Simulation summary

1. BaSc2O2 in I4/mmm: r2SCAN+rVV10 atomic volume 24.2 Å^3/atom
2. M-type holmium orthotantalate: r2SCAN meta-GGA atomic volume 12.1 Å^3/atom
3. Y3Cu4InW8O32 in C2, #5, ISPIN = 1: HSE06 hybrid DFT atomic volume 12.3 Å^3/atom
4. Ti5NbC3 in C2/m: r2SCAN meta-GGA atomic volume 13.3 Å^3/atom
5. NaBa7Nb4V4O24 in Cm, #8: HSE06 hybrid DFT atomic volume 12.9 Å^3/atom
6. Fe2Pt in I4_1/amd, #141: r2SCAN meta-GGA atomic volume 13.4 Å^3/atom
7. YTi5N4 in C2/m, #12: r2SCAN meta-GGA atomic volume 12.4 Å^3/atom
8. Zn2SnO4 in P4322: r2SCAN meta-GGA atomic volume 11.6 Å^3/atom
9. LaSbS3 in P21/c: r2SCAN meta-GGA atomic volume 27.2 Å^3/atom
10. AlS in R3m: r2SCAN meta-GGA atomic volume 22.7 Å^3/atom
11. Hg2Cd in I4/mmm, #139: r2SCAN meta-GGA atomic volume 23.9 Å^3/atom
12. DyNiRh in Imma, #74: r2SCAN meta-GGA atomic volume 16.1 Å^3/atom
13. Pr2Ni3Ga in Imm2: r2SCAN meta-GGA atomic volume 19.5 Å^3/atom
14. ZrZn16Ge15As8P24 in P1, #1: r2SCANh atomic volume 20.7 Å^3/atom
15. Cu3AsS4 in Pmn21: HSE06 hybrid DFT atomic volume 18.5 Å^3/atom [lab value: volume = 18.37 Å³/atom (diffraction)]
16. La4Zn2O in Fd-3m, #227: r2SCAN+rVV10 atomic volume 24.8 Å^3/atom